Computed values

1. GdCo5 (space group P6/mmm): DFT (PBEsol) cell volume per atom 13.2 Å3/atom; vs lab value: volume 14.12 Å³/atom (diffraction)
2. CaLaCu4Ge4 (space group C2/m): DFT (PBE) cell volume per atom 18.1 Å3/atom